When Ge3Si13 (Cm, No. 8) (+1.6% (001) biaxial strain) is calculated with DFT-PBE, the lattice constant a is 13.16 Å, the lattice constant b is 3.972 Å, the lattice constant c is 13.43 Å, the density is 2.807 g/cm³, the mean distance to the nearest neighbour is 2.392 Å and the shortest distance from Ge to its first shell of neighbours is 2.432 Å.
We ran DFT-PBE on tetragonal lead(II) titanate (P4mm, No. 99) (-1.2% [100] uniaxial strain) and found that its lowest optical phonon at the zone centre (negative if imaginary) is 94.23 cm⁻¹, its mean electronic relative permittivity is 6.130 and its long-wavelength refractive index (mean over directions) is 2.476. Experiment gives unstrained PbTiO3 (P4mm) an electronic permittivity of 7 (300 K) and a refractive index of 2.668 (ceramic, at 633 nm, 300 K, ellipsometry).
We ran rigid-ion Morse (force field) on Ba2TiSnO6 (Fm-3m, No. 225) (P = 8 GPa) (remark: without LO-TO splitting) and found that its top optical phonon is 859 cm-1.
When PtPdSe3S (P21) (+3% uniaxial strain along [010]) is calculated with r²SCAN+rVV10, the calculated band gap is 0.23 eV.
When Sr2Pb2O3S (Fmm2, No. 42) (+0.8% (001) biaxial strain) is calculated with rev-vdW-DF2, the lattice constant a is 7.749 Å, the lattice constant b is 10.59 Å, the lattice constant c is 8.294 Å, the density is 6.538 g/cm³, the mean distance to the nearest neighbour is 2.473 Å and the shortest distance from S to its first shell of neighbours is 2.823 Å.
When 2H-plumbous iodide (-0.75% (0001) biaxial strain) is calculated with r²SCAN+D3(BJ), the volume is 42.6 Å³/atom. In the lab, unstrained PbI2 (P-3m1) shows a volume of 41.79 Å³/atom (diffraction).
When stishovite (SiO2) (P42/mnm) (+2.25% shear strain between [001] and [110]) is calculated with GW (G0W0 from LDA), the calculated band gap is 8.25 eV. In experiments on unstrained SiO2 (P42/mnm), the optical gap is 8.75 eV (single crystal, 290 K, optical absorption threshold).
We ran DFT-PBE on Zr3CN2 (P-3m1, No. 164) (-0.75% (11-20) biaxial strain) and found that its density of states within about 0.2 eV of the Fermi level is 0.300 states/eV per atom.